First-principles data

C$_9$H$_9$ClN$_2$O$_2$ [P$\bar{1}$, triclinic], under biaxial strain of +0.8% in the (001) plane by rVV10 -> hole effective mass (harmonic mean over directions) 2.818 m_e, strain energy E$_s$ 0.067 meV/atom, avg. in-plane stress (+ = tension) 0.155 GPa
TiGe$_2$O$_6$ [P$\bar{3}$1m, trigonal] by TASK -> hole effective mass (harmonic mean over directions) 1.143 m_e
K2TeCl4I2 [I4/mmm] by r2SCAN meta-GGA -> hole effective mass (harmonic mean over directions) 0.940 m_e
Mg$_2$Hg$_3$Zn$_2$Te$_7$ [R3m, rhombohedral] by r2SCAN meta-GGA -> hole effective mass (harmonic mean over directions) 0.176 m_e
Mg$_2$MnCdSeTe$_3$ [Pm, monoclinic], constrained to the Mg$_2$CdHgSeTe$_3$ lattice by DFT (PBEsol) -> hole effective mass (harmonic mean over directions) 0.389 m_e, largest local magnetic moment (spin contribution) 4.144 Bohr magnetons
cesium lead triiodide (CsPbI$_3$) [Cmcm, orthorhombic], constrained to the TlPbI$_3$ lattice by DFT (PBEsol) (remark: doubtful) -> hole effective mass (harmonic mean over directions) 0.382 m_e
MgAgGaTe$_3$ [Cm, monoclinic] by DFT (PBEsol) (remark: doubtful: the gap is so narrow that the bands may be inverted) -> hole effective mass (harmonic mean over directions) 0.550 m_e
2H-YCuO2 [P63/mmc], -4.5% biaxial strain in the (0001) plane, other dimensions held by mBJ (remark: doubtful) -> hole effective mass (harmonic mean over directions) 2.901 m_e
C$_8$H$_6$CrSe$_4$ [P$\bar{1}$, triclinic] by DFT-LDA -> hole effective mass (harmonic mean over directions) 2.091 m_e
H$_3$Se$_2$ [P1, triclinic] by rev-vdW-DF2 (remark: doubtful) -> hole effective mass (harmonic mean over directions) 2.002 m_e
ordered PbZnS$_{0.5}$Te$_{1.5}$ [R3m, rhombohedral] by DFT (PBEsol) -> hole effective mass (harmonic mean over directions) 0.348 m_e
GaAl$_5$P$_4$As$_2$ [Cm, monoclinic], +2% biaxial (001) strain at constant perpendicular cell length by r2SCAN+rVV10 -> hole effective mass (harmonic mean over directions) 0.355 m_e
C4Se6 [P21/c] by DFT (PBEsol) -> hole effective mass (harmonic mean over directions) 1.336 m_e
Pb$_6$H$_{18}$F$_2$N$_2$Pd [C2/m, monoclinic] by rVV10 -> hole effective mass (harmonic mean over directions) 0.519 m_e
C$_{18}$H$_{12}$N$_4$ [P$\bar{1}$, triclinic], under 1 GPa by r2SCAN+rVV10 (remark: doubtful) -> hole effective mass (harmonic mean over directions) 0.602 m_e
CaN$_6$ [Fddd, orthorhombic], -3.6% biaxial (100) strain at constant perpendicular cell length by r2SCAN meta-GGA (remark: doubtful) -> hole effective mass (harmonic mean over directions) 2.764 m_e
Ca$_3$CdO$_4$ [Pmmm, orthorhombic] by DFT (PBEsol) (remark: doubtful) -> hole effective mass (harmonic mean over directions) 1.036 m_e
I2Br [C2], +0.5% uniaxial strain along [100] by rev-vdW-DF2 -> hole effective mass (harmonic mean over directions) 0.795 m_e, strain energy E$_s$ -0.005 meV/atom, applied uniaxial stress (σ > 0 for tension) 0.045 GPa
ordered SnTe$_{0.25}$S$_{1.75}$ [P3m1, trigonal], under biaxial strain of +3% in the (0001) plane by rVV10 (remark: doubtful: the gap is so narrow that the bands may be inverted) -> hole effective mass (harmonic mean over directions) 0.676 m_e
yttrium trifluoride (YF$_3$) [P6$_3$/mmc, hexagonal] by SCAN -> hole effective mass (harmonic mean over directions) 2.363 m_e
LuAP (LuAlO$_3$) [R3m, rhombohedral] by DFT-LDA -> hole effective mass (harmonic mean over directions) 0.858 m_e
Ca3NiO4 [R-3c] by DFT (PBEsol) -> hole effective mass (harmonic mean over directions) 3.489 m_e, largest local magnetic moment (spin contribution) 1.246 Bohr magnetons
wurtzite InP [P63mc], +1.5% shear strain between [0001] and [1-100] by vdW-DF-cx -> hole effective mass (harmonic mean over directions) 0.126 m_e, strain energy E$_s$ 0.444 meV/atom, τ 0.364 GPa [experimental value: InP (P63mc): hole mass = 0.25 m_e (nanostructure, in the basal plane, magneto-photoluminescence up to 29 T)]
C$_{16}$H$_{12}$O$_2$Se$_9$ [P$\bar{1}$, triclinic] by DFT-LDA -> hole effective mass (harmonic mean over directions) 1.755 m_e